{"compound": "MoAsF", "space_group": "R3m", "system": "uniaxial strain ∥ [1-100]: +1.5%", "method": "PBE+D3(BJ)", "unit cell dimension a [Å]": 3.063, "c-axis lattice parameter [Å]": 17.95, "density [g/cm³]": 6.543, "mean NN distance [Å]": 2.303, "minimum distance from As to its nearest neighbors [Å]": 2.531, "maximum first-shell bond length around arsenic [Å]": 2.543}
{"compound": "TiNbN2", "space_group": "I41/amd", "method": "DFT (LDA)", "DOS near EF (about ±0.2 eV) [states/eV per atom]": 0.437, "E − E(C2/m) [meV per atom]": -0.47}
{"compound": "ordered In0.125Ga0.875P", "space_group": "P3m1", "system": "biaxially strained by +3% in the (0001) plane", "method": "PET-OMat-S (machine-learned potential)", "volume [Å3/atom]": 22.6}
{"compound": "Hf2ZrS2Se4", "system": "free-standing 2D crystal", "method": "r2SCAN+rVV10", "computed lowest direct bandgap [eV]": 1.778}
{"compound": "TaNbCo3Ga", "space_group": "P-6m2", "method": "PET-OMat-S (machine-learned potential)", "remark": "without LO-TO splitting", "highest optical phonon frequency at Γ [cm^-1]": 361}
{"compound": "TiTaNb2N4", "space_group": "P4/mmm", "method": "PET-OMat-S (machine-learned potential)", "elastic constant C44 [GPa]": 51.08, "isotropic Poisson ratio (VRH)": 0.350, "polycrystalline longitudinal sound velocity [km s⁻¹]": 6.790, "shear sound speed (polycrystalline) [km s⁻¹]": 3.264, "Debye temperature ΘD from the average sound velocity [K]": 496.1}
{"compound": "MnFe2Pt4Ni5", "space_group": "P4mm", "system": "uniaxial strain ∥ [001]: +3%", "method": "DFT-r2SCAN", "magnetic moment per atom [μ_B/atom]": 1.30}
{"compound": "WMoS2Se2", "space_group": "P-6m2", "system": "uniaxial strain ∥ [1-100]: +1.5%", "method": "PBE+D3(BJ)", "remark": "doubtful", "static dielectric constant": 13.4}
{"compound": "CsSnI2Br perovskite", "space_group": "P4/mmm", "system": "uniaxial strain ∥ [100]: +1%", "method": "DFT-PBEsol", "remark": "doubtful", "strain energy per atom [meV per atom]": 0.549}
{"compound": "CaPb2V2O7", "space_group": "Cmc21", "method": "DFT-r2SCAN", "magnetic moment per atom [μ_B/atom]": 0.00}
{"compound": "Co2IrNiAs2", "space_group": "P-62m", "system": "biaxially strained by +2% in the (0001) plane", "method": "DFT-PBE", "computed band-gap energy [eV]": 0.00}
{"compound": "orthorhombic CaCl2", "space_group": "Pnnm", "system": "+2.4% biaxial strain in the (010) plane", "measured": "unstrained CaCl2 (Pnnm): volume = 28.09 Å³/atom (diffraction)", "method": "PET-OMAD-S (machine-learned potential)", "volume [Å3/atom]": 28.1}
{"compound": "GeZr2SiO8", "space_group": "Cmm2", "method": "DFT-PBE", "computed band-gap energy [eV]": 2.47}
{"compound": "ordered Sn0.125Ge0.875", "space_group": "P3m1", "method": "optB86b-vdW", "ΔHf [eV/atom]": 0.03}
{"compound": "WZ GaAs", "system": "biaxially strained by +1.5% in the (0001) plane", "method": "GFN1-xTB (tight binding)", "lowest ω_opt(Γ) (< 0 if imaginary) [cm^-1]": 48.02}
{"compound": "YB6", "space_group": "Pm-3m", "measured": "Debye temperature = 570 K (diffraction, x-ray)", "method": "AM05", "remark": "doubtful", "polycrystalline shear modulus in the Voigt-Reuss-Hill approximation [GPa]": 79.77, "elastic constant C44 [GPa]": 33.93, "isotropic Poisson ratio (VRH)": 0.304, "polycrystalline longitudinal sound velocity [km s⁻¹]": 8.673, "shear sound speed (polycrystalline) [km s⁻¹]": 4.601, "Debye temperature ΘD from the average sound velocity [K]": 718.3}